Simulation summary

We ran MACE-MPA-0 (machine-learned potential) on Cr4AlN3 (space group P63/mmc, hexagonal) (remark: without LO-TO splitting) and found that its highest-frequency Γ mode without LO–TO splitting is 469 cm^-1.

When LaBiSc2O6 (space group Pmn21, orthorhombic) (using the LaBiIn2O6 cell parameters) is calculated with r²SCAN (remark: doubtful), the directionally averaged hole effective mass (harmonic mean) is 1.807 mₑ.

We ran rSCAN on Ba4TiRuO8 (space group Cmmm, orthorhombic) and found that its max. atomic spin moment ms is 1.425 μ_B.

When LiBa2AuAs2 (space group P-6m2, hexagonal) is calculated with PET-OMAD-S (machine-learned potential), the G_Hill is 29.04 GPa, the isotropic Young's modulus in the Voigt–Reuss–Hill (VRH) scheme is 72.02 GPa, the second-order elastic constant C11 is 97.29 GPa, the second-order elastic constant C12 is 28.50 GPa, the second-order elastic constant C13 is 27.52 GPa and the second-order elastic constant C33 is 62.67 GPa.

When Co4Pt5Cu (space group P4/mmm) (+3% biaxial strain in the (001) plane, other dimensions held) is calculated with GGA-PBEsol, the DOS within ~0.2 eV of EF is 1.131 states/eV per atom, the spin polarization P close to the Fermi level is -65.53 %, the max. atomic spin moment ms is 1.974 μ_B, the M_orb for the most magnetic atomic species is 0.091 μ_B, the E_strain is 37.16 meV per atom and the average of the two in-plane principal stresses (tension taken as positive) is 14.10 GPa.

We ran GGA-PBEsol on Cd4HfSiO8 (space group P2/m, monoclinic) and found that its directionally averaged hole effective mass (harmonic mean) is 2.512 mₑ.

When VCo3Ni2 (space group C2/m, monoclinic) is calculated with r²SCAN (remark: doubtful), the total magnetic moment per atom is 0.65 μ_B/atom.

When URh2Si2 (space group Fmmm, orthorhombic) (under biaxial strain of +1.5% in the (110) plane) is calculated with r²SCAN, the total magnetic moment per atom is 0.00 μ_B/atom.

We ran vdW-DF2 on pyrochlore Lu2V2O7 (space group Fd-3m) (at 8 GPa) and found that its DOS within ~0.4 eV of EF is 0.396 states/eV per atom, its spin polarization P close to the Fermi level is 92.79 % and its max. atomic spin moment ms is 0.958 μ_B. When Lu2V2O7 (Fd-3m) at ambient pressure is measured, the ordered moment is 0.97 μB (powder, for V, 5 K, SQUID saturation moment per V).

When MgZn5S6 (space group C222, orthorhombic) is calculated with PET-OMAD-S+D3(BJ) (machine-learned potential), the volume per atom is 19.2 Å³/atom.

When ordered TiIn0.5Al0.5 (space group P4/mmm, tetragonal) (under biaxial strain of -0.8% in the (100) plane) is calculated with r²SCAN, the DOS within ~0.2 eV of EF is 0.748 states/eV per atom, the mean Fermi speed is 3.362 10⁵ m/s, the E_strain is 1.741 meV per atom and the average of the two in-plane principal stresses (tension taken as positive) is -1.979 GPa.

When FePtSi (space group P63/mmc, hexagonal) (using the FeNiSi cell parameters) is calculated with rev-vdW-DF2, the DOS within ~0.2 eV of EF is 0.860 states/eV per atom and the max. atomic spin moment ms is 0.022 μ_B.

When C2H6Cl5TaTe (space group Cmc21, orthorhombic) (shear strain of +5.4% between the [010] and [001] directions) is calculated with revPBE0, the theoretical minimum direct band gap is 3.566 eV.

We ran HSE on CdPb3S3Se (space group Pmmm, orthorhombic) and found that its theoretical minimum direct band gap is 0.690 eV.

We ran LDA on Cs2NaNbOF5 (space group I4mm, tetragonal) (+1% [110] uniaxial strain) and found that its theoretical electronic band gap is 0.00 eV.

When Ti4Ir2Si3Ge (space group Immm, orthorhombic) is calculated with r²SCAN, the volume per atom is 14.8 Å³/atom.

When SnGe4Se3Te2 (space group I4mm, tetragonal) (under biaxial strain of +1% in the (110) plane) is calculated with GGA-PBEsol (remark: doubtful: the gap is so narrow that the bands may be inverted), the average electron effective mass is 0.13 mₑ.

When VCu7 (space group Fm-3m, cubic) is calculated with HSE, the total magnetic moment per atom is 0.38 μ_B/atom.

We ran PET-OMAD-S (machine-learned potential) on In2Ga3As4Sb (space group I-4m2, tetragonal) (+1% [100] uniaxial strain) and found that its volume per atom is 26.1 Å³/atom.

We ran r²SCAN on RuCo2Ni2Si10 (space group R3m, rhombohedral) and found that its DOS within ~0.4 eV of EF is 0.247 states/eV per atom.

When Mg6Te5Se (space group C2/m, monoclinic) is calculated with vdW-DF2, the volume per atom is 27.5 Å³/atom.

We ran GGA-PBEsol on MgYAu2 (space group P63/mmc, hexagonal) and found that its DOS within ~0.2 eV of EF is 0.619 states/eV per atom.

When Au4S3 (space group I41/amd, tetragonal) (using the Cu4S3 cell parameters) is calculated with HSE, the theoretical electronic band gap is 0.00 eV.

We ran GGA-PBEsol on ordered Hf0.5Zr0.5Si (space group P4/mmm, tetragonal) (+3% [100] uniaxial strain) and found that its DOS within ~0.2 eV of EF is 0.239 states/eV per atom, its mean Fermi speed is 3.973 10⁵ m/s, its E_strain is 3.967 meV per atom and its uniaxial tensile stress (negative in compression) is 1.903 GPa.